Computed values

Within r²SCAN, ordered CdS$_{0.5}$Te$_{0.5}$ (P4/mmm, #123) is found to have a DOS within ~0.2 eV of E$_F$ of 0.133 states/eV per atom. Within r2SCAN+rVV10, MoNbS$_4$ (Cm, #8) is found to have a DOS within ~0.2 eV of E$_F$ of 0.429 states/eV per atom. AgPdAu$_2$ (F$\bar{4}$3m, #216) was studied in optB88-vdW, where its DOS within ~0.2 eV of E$_F$ equals 0.288 states/eV per atom and its mean Fermi speed equals 9.369 10⁵ m/s. AgCuAu2 (P4/mmm) was studied in MS2, where its DOS within ~0.2 eV of E$_F$ equals 0.293 states/eV per atom and its mean Fermi speed equals 10.63 10⁵ m/s. Co$_6$WNb (P$\bar{6}$m2, #187) (+1.2% biaxial strain in the (0001) plane) was studied in PBEsol, where its DOS within ~0.2 eV of E$_F$ equals 0.978 states/eV per atom, its strain energy E$_s$ equals 5.433 meV/atom and its half-trace of the in-plane stress tensor (compression negative) equals 6.487 GPa. Au$_4$CeSi$_2$ (Cmmm, #65) was studied in PBE (remark: doubtful), where its DOS within ~0.2 eV of E$_F$ equals 1.241 states/eV per atom and its electron spin polarization in an energy window around E$_F$ equals 67.20 %. Si3C2 (Cm) (+1.6% uniaxial strain along [010], other dimensions held) was studied in GFN1-xTB (tight binding), where its DOS within ~0.2 eV of E$_F$ equals 0.223 states/eV per atom, its strain energy E$_s$ equals 1.696 meV/atom and its uniaxial stress (tension positive) equals 2.584 GPa. VTi$_4$C$_2$N$_3$ (R3m, #160) was studied in LDA, where its DOS within ~0.2 eV of E$_F$ equals 0.380 states/eV per atom. ruthenium metal (Fm$\bar{3}$m, #225) was studied in r²SCAN, where its DOS within ~0.2 eV of E$_F$ equals 1.011 states/eV per atom and its mean Fermi speed equals 7.186 10⁵ m/s. Within PW91, tr3-calcium disilicide (+2.4% biaxial strain in the (0001) plane) is found to have a DOS within ~0.2 eV of E$_F$ of 0.237 states/eV per atom and a mean Fermi speed of 4.146 10⁵ m/s. ordered Ta$_{0.5}$Nb$_{0.5}$N (Pmma, #51) (+0.5% uniaxial strain along [010]) was studied in vdW-DF, where its DOS within ~0.2 eV of E$_F$ equals 0.181 states/eV per atom. Within PBE, WTiS$_3$Se (P3m1, #156) (remark: doubtful) is found to have a DOS within ~0.2 eV of E$_F$ of 0.254 states/eV per atom. HfCoPdSi2 (Cmme) was studied in LDA, where its DOS within ~0.2 eV of E$_F$ equals 0.601 states/eV per atom. Within PBE, PbSi$_4$ (I$\bar{4}$m2, #119) is found to have a DOS within ~0.2 eV of E$_F$ of 0.053 states/eV per atom. InAg$_2$ (P6$_3$/mmc, #194) was studied in optB88-vdW, where its DOS within ~0.2 eV of E$_F$ equals 0.271 states/eV per atom. zirconium monosilicide (Cmmm, #65) was studied in rSCAN, where its DOS within ~0.2 eV of E$_F$ equals 0.410 states/eV per atom. Within PBEsol, TiZr$_2$Mo$_2$N$_5$ (R$\bar{3}$m, #166) (remark: doubtful: the k-mesh, or the interpolation on it, may be too coarse) is found to have a DOS within ~0.2 eV of E$_F$ of 0.505 states/eV per atom. Within r2SCAN+rVV10, ZrWS$_3$Se (P3m1, #156) (+2.4% biaxial strain in the (0001) plane, other dimensions held) (remark: doubtful) is found to have a DOS within ~0.2 eV of E$_F$ of 0.220 states/eV per atom. Within r²SCAN, Ag$_2$La (Imma, #74) is found to have a DOS within ~0.2 eV of E$_F$ of 0.789 states/eV per atom. Within PBE, rhodium silicide (P2$_1$/c, #14) (-1% biaxial strain in the (100) plane) (remark: doubtful) is found to have a DOS within ~0.2 eV of E$_F$ of 0.083 states/eV per atom. Within PBE, ordered Zr$_{0.4}$Ti$_{0.6}$N (I4/mmm, #139) (-1.5% biaxial strain in the (001) plane) is found to have a DOS within ~0.2 eV of E$_F$ of 0.407 states/eV per atom, a strain energy E$_s$ of 9.351 meV/atom and a half-trace of the in-plane stress tensor (compression negative) of -9.978 GPa. nickeline (nickel arsenide) (P6$_3$/mmc, #194) was studied in PBEsol, where its DOS within ~0.2 eV of E$_F$ equals 0.560 states/eV per atom. Within LAK, MoNb$_2$ZrN$_4$ (Cm, #8) (+3% biaxial strain in the (100) plane, other dimensions held) is found to have a DOS within ~0.2 eV of E$_F$ of 0.227 states/eV per atom. Within LDA, a sheet of FeSe (-1% uniaxial strain along a shortest lattice vector) (remark: doubtful) is found to have a DOS within ~0.2 eV of E$_F$ of 0.664 states/eV per atom, a strain energy E$_s$ of 0.500 meV/atom and a 2D uniaxial stress σ (positive in tension) of -0.543 N/m. Within PBEsol, Fe3Si (Fm-3m) is found to have a DOS within ~0.2 eV of E$_F$ of 0.794 states/eV per atom, a mean Fermi speed of 2.412 10⁵ m/s, an electron spin polarization in an energy window around E$_F$ of -4.91 % and a maximum spin magnetic moment on a single atom of 2.524 Bohr magnetons. In the lab, it shows an ordered moment of 1.2 μB (for Fe). Nb$_2$Ta$_2$HfC$_5$ (Cm, #8) (+0.8% biaxial strain in the (001) plane) was studied in PBEsol, where its DOS within ~0.2 eV of E$_F$ equals 0.317 states/eV per atom, its strain energy E$_s$ equals 3.190 meV/atom and its half-trace of the in-plane stress tensor (compression negative) equals 5.477 GPa. selenium (Pmc2$_1$, #26) (at 4 GPa) was studied in PBE+D4 (remark: doubtful), where its DOS within ~0.2 eV of E$_F$ equals 0.438 states/eV per atom, its mean Fermi speed equals 12.66 10⁵ m/s and its ΔH relative to P3221 equals 46.32 meV/atom. Within PBE, Ni$_3$Pd (C2/m, #12) (+2.4% uniaxial strain along [001], other dimensions held) is found to have a DOS within ~0.2 eV of E$_F$ of 1.709 states/eV per atom, an electron spin polarization in an energy window around E$_F$ of -79.36 %, a maximum spin magnetic moment on a single atom of 0.744 Bohr magnetons, a strain energy E$_s$ of 4.873 meV/atom and a uniaxial stress (tension positive) of 5.454 GPa. VCu$_2$N$_2$Br (P$\bar{6}$m2, #187) was studied in PBE, where its DOS within ~0.2 eV of E$_F$ equals 0.621 states/eV per atom, its electron spin polarization in an energy window around E$_F$ equals -7.55 % and its maximum spin magnetic moment on a single atom equals 0.552 Bohr magnetons. SnSi2 (Imma) (at 3 GPa) was studied in PBEsol, where its DOS within ~0.2 eV of E$_F$ equals 0.156 states/eV per atom. Within PBE, Sr (Im-3m) is found to have a DOS within ~0.2 eV of E$_F$ of 1.256 states/eV per atom, a mean Fermi speed of 2.726 10⁵ m/s, a VRH shear modulus G of 6.44 GPa, a polycrystalline Young's modulus (Hill) of 16.38 GPa, an elastic stiffness c11 of 14.29 GPa and an elastic stiffness c12 of 10.82 GPa. As measured, Sr (fcc, Fm-3m) has a Young's modulus of 15.7 GPa (300 K, annealed). As measured, Sr (α (A1), Fm-3m) has a shear modulus of 6.03 GPa (298 K). Within WC, BiInCo$_4$ (P$\bar{6}$m2, #187) is found to have a DOS within ~0.2 eV of E$_F$ of 1.727 states/eV per atom, an electron spin polarization in an energy window around E$_F$ of -62.09 % and a maximum spin magnetic moment on a single atom of 1.320 Bohr magnetons.